Computed values

- AgMnSe2 (space group I-42d): MACE-MPA-0 (machine-learned potential) (remark: not the ground state) softest optical mode frequency at q = 0 (negative if unstable) 35.59 cm-1
- LaTaO4 (space group I41/amd): HSE calculated bandgap energy 6.07 eV
- BaWF6 (space group Fm-3m), -2% strain applied along the [001] axis: SevenNet-l3i5 (machine-learned potential) softest optical mode frequency at q = 0 (negative if unstable) -44.79 cm-1
- ScGa2AlN4 (space group Cmmm), (010) in-plane biaxial strain of +2%: GGA-PBEsol (remark: without LO-TO splitting) highest-frequency Γ mode without LO–TO splitting 673 cm-1
- Fe3PtMn2 (space group Cmmm), lattice fixed to that of Fe3PtPd2: r²SCAN calculated bandgap energy 0.00 eV
- CuNO3 (space group R-3c): vdW-DF2 Θ_D (elastic) 326.4 K
- Ca2As (space group I4/mmm): r2SCAN+D4 cell volume per atom 27.0 Å³ per atom
- Ga2Al3N5 (space group R3m), -3.6% biaxial (0001) strain at constant perpendicular cell length: r²SCAN calculated bandgap energy 3.43 eV [experiment: Al0.6Ga0.4N (alloy, wurtzite, P63mc): band gap = 4.72 eV (film, 295 K, optical transmission)]